Simulation summary

Q: What does HSE06+D3 give for SrGa2O4 (space group #14)?
A: The unit cell dimension a is 8.280 Å, the b-axis lattice constant is 8.924 Å, the unit-cell parameter c is 10.646 Å and the unit-cell angle β is 94.14 degrees.

Task: estimate the vdW-DF3-opt2 result for Cr5Si3 (space group I4/mcm).
Answer: Cr spin moment 0.00 Bohr magnetons and Si spin moment 0.00 Bohr magnetons

Q: What does r2SCAN+D4 give for Na2B8O13 (space group #14)?
A: The formation enthalpy is -2.58 eV/atom.
As measured, it has a formation enthalpy of -2.6599 eV/atom (298 K).

Q: What does LAK give for cubic diamond (C) (remark: the same as without the splitting, since it has no polar mode)?
A: The ω_max(Γ) with LO-TO splitting is 1342 cm⁻¹.
In experiments on C (Fd-3m), the zone-centre LO phonon is 39.9 THz (diamond, 300 K, degenerate TO/LO mode, Raman spectroscopy).

Q: What does r2SCAN+D4 give for calcite CaCO3 (space group #167)?
A: The V/N is 12.2 Å³ per atom.
In experiments on it, the volume is 12.29 Å³/atom (298 K, diffraction).

Q: What does r2SCAN+D4 give for Mg2Cu (space group #70)?
A: The unit cell dimension a is 5.205 Å, the b-axis lattice constant is 8.935 Å and the unit-cell parameter c is 18.149 Å.
When Mg2Cu (Fddd) is measured, a = 9.07 Å (oF48, on the paper's own axes).

Q: What does r2SCAN0 give for EuCdGeSe4 (space group #40) (on the r2SCAN+rVV10 structure)?
A: The computed band gap E_g is 2.54 eV.
Experimentally, EuCdGeSe4 (Ama2) has a band gap of 2.25 eV.

Q: What does BEEF-vdW give for rock salt BaO?
A: The TO phonon wavenumber at the Brillouin zone centre is 93.5 cm⁻¹.
Experimentally, BaO (Fm-3m) has a zone-centre TO phonon of 4.32 THz (rock salt, 300 K, inelastic neutron scattering).

Q: What does PBE0 give for CeB6 (space group #221)?
A: The V/N is 10.0 Å³ per atom.
In the lab, it shows a volume of 10.12 Å³/atom (165 K, diffraction).

Q: What does G0W0 from r2SCAN give for tetragonal BiOI (space group #129) (on the r2SCAN+rVV10 structure)?
A: The computed band gap E_g is 2.79 eV.
Experimentally, it has a band gap of 1.9 eV (tetragonal, powder, UV-vis diffuse reflectance).

Q: What does PBEsol give for NaOsO3 (space group Pnma)?
A: The elastic tensor component C33 is 262 GPa, the elastic tensor component C44 is 67.4 GPa and the elastic tensor component C66 is 72.3 GPa.

Task: estimate the LDA result for GdSi (space group Pnma).
Answer: V/N 21.0 Å³ per atom
Experiment gives GdSi (Pnma) a volume of 22.12 Å³/atom (diffraction).

Q: What does AM05 give for rock-salt LiBr (space group Fm-3m)?
A: The formation enthalpy is -1.51 eV/atom.
When LiBr (Fm-3m) is measured, the formation enthalpy is -350.2 kJ/mol (298 K, thermochemical tables).

Q: What does rev-vdW-DF2 give for corundum-type V2O3 (space group R-3c)?
A: The elastic tensor component C33 is 354 GPa, the elastic tensor component C44 is 136 GPa and the elastic tensor component C66 is 85.5 GPa.
When it is measured, the C33 is 332 GPa (trigonal, single crystal, 293 K, ultrasonic) and the C44 is 80 GPa (trigonal, single crystal, 293 K, ultrasonic).

Q: What does RPBE give for defect chalcopyrite ZnIn2Te4?
A: The formation enthalpy is -0.41 eV/atom.

Q: What does revPBE give for CsSc(SeO3)2 (space group Pnma) (remark: it relaxed far from the starting structure)?
A: The unit cell dimension a is 18.473 Å, the b-axis lattice constant is 5.725 Å and the unit-cell parameter c is 7.444 Å.
Experimentally, it has a = 17.48, b = 5.604, c = 6.992 Å (298 K, diffraction, on the paper's own axes).

Task: estimate the BLYP result for perovskite KCuF3 (space group #140) (remark: the highest polar mode's).
Answer: TO phonon wavenumber at the Brillouin zone centre 455 cm⁻¹

Task: estimate the HSE06, corrected for spin-orbit coupling result for tetragonal BiOBr (space group P4/nmm).
Answer: formation enthalpy -0.95 eV/atom
When it is measured, the formation enthalpy is -297 kJ/mol.

Q: What does HSE06+D3 give for B2 CsBr?
A: The low-frequency dielectric constant is 6.8.
Measurements on it find a static permittivity of 6.5.

Task: estimate the r2SCAN result for Na3MoO4Cl (space group #129).
Answer: computed band gap E_g 4.79 eV

Task: estimate the LDA result for Cs2AgVS4 (space group Fddd).
Answer: computed band gap E_g 1.36 eV

Task: estimate the PET-OMAD, harmonic, on a structure that the potential relaxed and DFT didn't result for alpha-Na3PS4 (remark: without LO-TO splitting).
Answer: maximum zone-center phonon frequency (no LO-TO splitting) 544 cm⁻¹
When it is measured, the highest zone-centre phonon is 570 cm⁻¹ (powder, 100 K, Raman).

Task: estimate the revPBE result for bixbyite Sc2O3.
Answer: unit cell dimension a 9.956 Å
Experimentally, it has a = 9.84 Å (cubic, X-ray diffraction).

Task: estimate the r2SCANh result for Li2EuGeS4 (space group I-42m) (on the r2SCAN structure).
Answer: computed band gap E_g 1.37 eV
As measured, Li2EuGeS4 (I-42m) has a band gap of 2.54 eV.

Q: What does PBE0 give for Cd4As2I3 (space group #205) (on the r2SCAN+rVV10 structure)?
A: The computed direct gap E_g^dir is 2.87 eV.

Task: estimate the BLYP result for CoTa2O6 (space group P42/mnm) (remark: in its own antiferromagnetic order).
Answer: magnetic moment per atom 0.00 μB per atom

Q: What does SCAN give for BiCuOSe (space group #129)?
A: The V/N is 17.2 Å³ per atom.

Q: What does r2SCAN give for MnP-type IrSi?
A: The magnetic moment per atom is 0.00 μB per atom.

Task: estimate the HSEsol result for C15 CaAl2 (space group #227).
Answer: unit cell dimension a 7.962 Å
Experiment gives CaAl2 (Fd-3m) a = 8.02 Å (C15 Laves).

Task: estimate the HSE06 result for β-YF3.
Answer: formation enthalpy -4.33 eV/atom
Measurements on YF3 (Pnma) find a formation enthalpy of -4.5883 eV/atom.

Task: estimate the PBE+U result for hexagonal Fe2P.
Answer: polycrystalline shear modulus G 52.7 GPa, isotropic Young's modulus 130 GPa and polycrystalline Poisson's ratio ν 0.229

Task: estimate the PBE0 result for lawrencite (FeCl2).
Answer: unit cell dimension a 3.610 Å and unit-cell parameter c 19.900 Å
In the lab, it shows a = 3.593, c = 17.58 Å (lawrencite, 298 K, X-ray diffraction).